{"formula": "O4TiV2", "sg": "P1, no. 1", "xc": "DFT-r2SCAN", "formation energy from the elements [eV/atom]": -2.69}
{"formula": "SiAs2Te4", "sg": "P42/m", "xc": "r2SCAN+rVV10", "formation energy from the elements [eV/atom]": 0.03}
{"formula": "Hg2Pt3S8", "sg": "R-3m, no. 166", "xc": "DFT-r2SCAN", "formation energy from the elements [eV/atom]": -0.27}
{"formula": "Ca3Cd2FHO5", "sg": "R-3m, no. 166", "xc": "HSE06+D3", "formation energy from the elements [eV/atom]": -2.34}
{"formula": "CaMnO6Te", "sg": "P312, no. 149", "xc": "r2SCAN+U", "formation energy from the elements [eV/atom]": -2.05}
{"formula": "Co2KNd2Si2", "sg": "P4/nmm, no. 129", "xc": "r2SCAN+rVV10", "formation energy from the elements [eV/atom]": -0.52}
{"formula": "La5NSe4", "sg": "P-1, no. 2", "case": "spin polarization neglected", "xc": "DFT-r2SCAN", "formation energy from the elements [eV/atom]": -2.08}
{"formula": "AlGaGe6Pt8", "sg": "Pm, no. 6", "xc": "DFT-r2SCAN", "formation energy from the elements [eV/atom]": -0.59}
{"formula": "Ca11Al14O32", "sg": "C2", "xc": "DFT-r2SCAN", "formation energy from the elements [eV/atom]": -3.30}
{"formula": "C4N2O2Zr7", "sg": "P-3m1, no. 164", "xc": "DFT-r2SCAN", "formation energy from the elements [eV/atom]": -1.76}
{"formula": "BNi8Zn8", "sg": "I4/mmm, no. 139", "xc": "DFT-r2SCAN", "formation energy from the elements [eV/atom]": -0.19}
{"formula": "RhZr2Te6", "sg": "P-3m1", "xc": "DFT-r2SCAN", "formation energy from the elements [eV/atom]": -0.84}
{"formula": "NbO6Re", "sg": "P21, no. 4", "xc": "r2SCAN+rVV10", "formation energy from the elements [eV/atom]": -2.14}
{"formula": "rock-salt InSe", "sg": "Fm-3m", "expt.": "InSe (R3m): formation enthalpy = -118 kJ/mol (powder, 298 K, standard enthalpy from Barin's thermochemical tables)", "xc": "r2SCAN+rVV10", "formation energy from the elements [eV/atom]": -0.56}
{"formula": "AsB2BiO6", "sg": "P1, no. 1", "xc": "DFT-r2SCAN", "formation energy from the elements [eV/atom]": -1.93}
{"formula": "Ir7Ni2Rh3W4", "sg": "Pm, no. 6", "xc": "DFT-r2SCAN", "formation energy from the elements [eV/atom]": -0.32}
{"formula": "K2CaOsO6", "sg": "Fm-3m", "xc": "DFT-r2SCAN", "formation energy from the elements [eV/atom]": -1.89}
{"formula": "HfN3Ta", "sg": "R-3, no. 148", "xc": "DFT-r2SCAN", "formation energy from the elements [eV/atom]": -1.52}
{"formula": "rhombohedral calcium uranate", "expt.": "formation enthalpy = -478.4 kcal/mol (298 K)", "xc": "DFT-r2SCAN", "formation energy from the elements [eV/atom]": -3.48}
{"formula": "BN2Nd", "sg": "R-3c, no. 167", "xc": "DFT-r2SCAN", "formation energy from the elements [eV/atom]": -1.54}
{"formula": "Cu2SiTe4Zn", "sg": "Pc, no. 7", "xc": "DFT-r2SCAN", "formation energy from the elements [eV/atom]": -0.23}
{"formula": "Bi2ScZr", "sg": "Pmma, no. 51", "xc": "r2SCAN+rVV10", "formation energy from the elements [eV/atom]": -0.66}
{"formula": "BLiS4Zn2", "sg": "Pnma, no. 62", "xc": "DFT-HSE06", "formation energy from the elements [eV/atom]": -0.88}
{"formula": "Y2GeS4", "sg": "Fd-3m", "xc": "r2SCAN+rVV10", "formation energy from the elements [eV/atom]": -1.71}